Simulation summary

Hf6TiMnPd4 [I4mm] | GGA-PBEsol (remark: not the ground state) | volume 17.8 Å³ per atom
C2I4O2Pt2 [C2/c, No. 15], under 4 GPa | rVV10 | hole mass (harmonic mean over directions) 1.456 m_e
CsYMnCl6 [P312, No. 149] | r²SCAN | volume 34.1 Å³ per atom
Y2AsBi [P4/mmm, No. 123] | MACE-MPA-0 (machine-learned potential) | formation energy -1.14 eV per atom
PdSe2 [P21/c] | optPBE-vdW | volume 23.4 Å³ per atom; vs experiment: PdSe2 (Pbca): volume = 21.20 Å³/atom (diffraction)
D022 NbPd3 [I4/mmm, No. 139], (110)-plane biaxial strain: +3%, cell clamped out of plane | MS0 | density of states within about 0.2 eV of the Fermi level 0.463 states/eV per atom | mean Fermi velocity 4.518 10⁵ m/s
Ti2AlN [P63/mmc, No. 194], -0.75% biaxial strain parallel to (11-20) | PBEsol+DMFT | largest lasting moment of a d shell in the paramagnet 0.076 μB | largest instantaneous moment of a d shell 1.553 μB | mass enhancement of the quasiparticles 1.162
TiBi2AlO6 [R3, No. 146] | HSE (remark: doubtful: a missing or small moment may come from starting with too little spin, or none) | density of states within about 0.2 eV of the Fermi level 0.172 states/eV per atom
CaCu [P63/mmc, No. 194], cell parameters taken from SrCu | GGA-PBEsol | bulk modulus 12 GPa
fcc silver, +1.5% biaxial strain parallel to (110) | r²SCAN | volume 17.6 Å³ per atom; vs experiment: unstrained Ag (Fm-3m): volume = 17.05 Å³/atom (293 K, diffraction)
alpha-scandium | r²SCAN | density of states within about 0.2 eV of the Fermi level 1.930 states/eV per atom | mean Fermi velocity 2.327 10⁵ m/s | shear modulus (Hill average) 27.99 GPa | Young's modulus (Hill average) 71.82 GPa | Poisson's ratio (Hill average) 0.283 | longitudinal speed of sound in a polycrystal 5.553 km/s; vs experiment: shear modulus = 29.1 GPa (CRC handbook value), Young's modulus = 74.4 GPa (hexagonal), Poisson's ratio = 0.279 (α), longitudinal speed of sound = 5.57 km/s
Zn8Si [I4/mmm, No. 139] | r²SCAN (remark: doubtful: the k-mesh, or the interpolation on it, may be too coarse) | density of states within about 0.2 eV of the Fermi level 0.260 states/eV per atom
CaTa2O6 [P4/mmm] | HSE | elastic constant C33 482.1 GPa | elastic constant C44 60.18 GPa | Poisson's ratio (Hill average) 0.300 | longitudinal speed of sound in a polycrystal 7.252 km/s | transverse speed of sound in a polycrystal 3.875 km/s | elastic Debye temperature 542.9 K
bismuth niobate (BiNbO4) [C2/c, No. 15], -0.75% biaxial strain parallel to (010) | SevenNet-l3i5 (machine-learned potential) | energy relative to the unstrained cell 1.105 meV/atom | mean in-plane stress, positive in tension -1.738 GPa
MgBi2O6 [P42/mnm] | r2SCANh | calculated smallest direct gap 0.805 eV | median energy of the optical transitions 6.198 eV; vs experiment: optical gap = 1.61 eV (diffuse reflectance)
La2In2Ge [Cmcm, No. 63] | r²SCAN | density 6.699 g/cm³ | mean distance to the nearest neighbour 2.967 Å | lattice constant a 4.254 Å | lattice constant b 28.31 Å | lattice constant c 4.776 Å | mean distance from the In site to its 3 nearest neighbours 2.764 Å
LiFeI4 [P2/m], spins ferromagnetic | LAK | magnetic moment 0.83 μB per atom
ScV2 [P6/mmm, No. 191], +2% biaxial strain parallel to (0001) | rSCAN | volume 16.8 Å³ per atom
Ba2HfTaO6 [P4/mmm, No. 123], +2% biaxial strain parallel to (110) | r²SCAN | strain normal to the (110) plane -1.121 %
AgTaNbSb3 [I212121] | GGA-PBEsol | formation energy -0.08 eV per atom
RuAl3 [P63/mmc, No. 194] | r²SCAN | volume 15.2 Å³ per atom
Ca2PtO4 [Cmmm, No. 65], under 6 GPa | vdW-DF2 (remark: doubtful) | hole mass (harmonic mean over directions) 1.645 m_e
Y2Sc2BiS3 [Cmmm, No. 65] | r²SCAN | density of states within about 0.2 eV of the Fermi level 0.421 states/eV per atom
Au3NbTe4 [P-42m, No. 111] | MACE-MPA-0 (machine-learned potential) | formation energy -0.14 eV per atom
SiBr4 [I-43m], at 0.5 GPa | PBEsol+D3(BJ) | hole mass (harmonic mean over directions) 1.550 m_e
NbRu5Ge4 [P4/mmm, No. 123] | HSE | calculated band gap 0.00 eV
PtSi2O4 [P21/c, No. 14], [100] axis strained by -3%, remaining dimensions unchanged | MS0 | calculated smallest direct gap 1.484 eV
TaMo6 [Fmmm, No. 69] | r2SCAN+SOC | calculated band gap 0.00 eV
Na3PuO4 [Fmmm, No. 69], +3.6% biaxial strain parallel to (001) | SOGGA | magnetic moment 0.38 μB per atom
VFe2Sn3 [Cmmm, No. 65] | r²SCAN | formation energy 0.05 eV per atom
Na2SiMoN4 [I-4, No. 82], +1.5% biaxial strain parallel to (001) | GGA-PBEsol | calculated band gap 2.33 eV
MoTe2 [P-6m2] | rev-vdW-DF2 | calculated smallest direct gap 1.045 eV; vs experiment: MoTe2 (P63/mmc): smallest direct gap = 1.06 eV (spectroscopic ellipsometry)